formula & symmetry & system & experiment & theory & remark & result \\
\hline
MgSc3In2 & - & (10-10) thin film, film thickness ~9 Å, {211}-oriented with respect to the parent cubic axes, Pb in place of the outermost In & - & DFT-PBEsol & - & average distance from each atom to its closest neighbor 2.980 angstrom; separation of the outermost nuclei along the surface normal 7.152 angstrom; nearest-neighbor distance between a substituted site and the rest of the film 2.931 angstrom \\
tetragonal CaRhAsF & P4/nmm & - & - & PBEsol+DMFT & - & largest local d moment surviving at long times in the paramagnet 0.109 μB; max. instantaneous d moment 1.151 μB; quasiparticle mass renormalization 1.087 \\
hexagonal Zr3Ti2Sb3 & P63/mcm & - & - & DFT-PBEsol & - & electronic DOS in a window of about ±0.4 eV centered on the Fermi energy 0.915 states/eV per atom \\
monoclinic Sb2STe2 & Pm & nanosheet, 2-layer & - & DFT (LDA) & doubtful & E_vac − E_CBM 5.05 eV \\
trigonal VNbCSn & P-3m1 & Mo_{V} defect, 1 of 8 replaced & - & r2SCAN+rVV10 & - & electronic DOS in a window of about ±0.4 eV centered on the Fermi energy 0.600 states/eV per atom \\
tetragonal VPt & P4/mmm & - & - & DFT-PBEsol & - & electronic DOS in a window of about ±0.4 eV centered on the Fermi energy 0.820 states/eV per atom \\
beta-PdCu & - & Ti_{Pd} defect, 1 of 16 replaced & - & hybrid DFT (HSE06) & - & substitution energy -0.71 eV \\
tetragonal ordered Ge0.2Si0.8 & I41/amd & Sn_{Ge} defect, 1 of 10 replaced & - & OFR2 & doubtful: it includes the strain energy of another functional's geometry & substitution energy 0.52 eV \\
Ta3WMn2 & P4/mmm & (101) surface, 11.7 Å film & - & SOGGA & doubtful: the result may owe much to the strain of another method's geometry & largest single-site spin moment (m_max) 3.637 μB \\
Mg2Cd3S3Se2 & R3m & (11-20) surface, 8.3 Å film & - & PBEsol+D3 & - & E_vac − E_VBM 5.79 eV \\
rhombohedral Ti8CN4 & R-3m & neutral V_{Ti} defect (4-fold site), 26-atom cell, μ_i = μ_i(pure element) & - & MACE-MPA-0 (machine-learned potential) & - & E_form 3.98 eV \\
cubic perovskite SrTiO3 & - & Lu_{Ti} defect, 1 of 8 replaced & - & DFT (r2SCAN) & - & unit-cell edge length a 3.952 angstrom; mean distance between the dopant and its 6 nearest neighbours 2.090 angstrom; ΔV_atom/V_atom 3.493 % \\
trirutile ZnTa2O6 & - & Re_{Ta} defect, 1 of 8 replaced & - & hybrid DFT (HSE06) & - & computed energy separation between the highest filled and lowest empty states 1.341 eV; total spin magnetic moment of the cell 2 μB; largest single-site spin moment (m_max) 1.125 μB \\
orthorhombic Cd2OSe & Cmc21 & (100)-oriented surface, 3.7 Å thick film & - & r2SCAN+D3(BJ)-ATM & - & E_vac − E_VBM 6.01 eV \\
tetragonal PbOsO3 & I41/amd & neutral V_{Os} defect, 40-atom cell, μ_i = μ_i(pure element) & - & hybrid DFT (HSE06) & doubtful: it includes the strain energy of another functional's geometry & E_form 2.41 eV \\
tetragonal HfTaC2 & P4/nmm & (110)-oriented surface, 11.3 Å thick film & - & SG4 & doubtful & electronic DOS in a window of about ±0.2 eV centered on the Fermi energy 0.277 states/eV per atom \\
LaInO3 & P21/m & neutral O vacancy (site 3 of 3), 30-atom cell, from the pure elements & - & MACE-MPA-0 (machine-learned potential) & - & E_form 3.99 eV \\
tetragonal Cu2HgI4 & P-42m & - & - & hybrid DFT (HSE06) & - & computed energy separation between the highest filled and lowest empty states 1.414 eV \\
YbCuAs2 & P4/nmm & (100) surface, 7.8 Å film & - & hybrid DFT (HSE06) & - & electronic DOS in a window of about ±0.2 eV centered on the Fermi energy 0.366 states/eV per atom \\
orthorhombic In5GaAl2As8 & Amm2 & - & - & DFT (r2SCAN) & - & m_h* (harmonic average over directions) 0.115 m_e; ΔH_mix relative to In3AlAs4 (I-42m) and Ga3AlAs4 (I-42m) 11.70 meV atom⁻¹ \\
trigonal Y3PdAg2 & P-3m1 & Pt_{Pd} defect, 1 of 6 replaced & - & DFT (LDA) & doubtful: it includes the strain energy of another functional's geometry & substitution energy -0.82 eV \\
orthorhombic CaNiGa4 & Pmma & (001)-oriented surface, 20.5 Å thick film & - & BEEF-vdW & - & work function 3.40 eV \\
tetragonal NbNi2Si2 & I4/mmm & Co_{Ni} defect, 1 of 10 replaced & - & DFT (r2SCAN) & - & unit-cell edge length a 3.585 angstrom; c-axis lattice parameter 9.929 angstrom; mean distance between the dopant and its 4 nearest neighbours 2.234 angstrom; ΔV_atom/V_atom 0.019 % \\
orthorhombic SrZnO2 & Pna21 & - & SrZnO2 (Pnma): band gap = 3.95 eV (nanostructure, optical absorption edge) & hybrid DFT (HSE06) & - & computed energy band gap 3.70 eV \\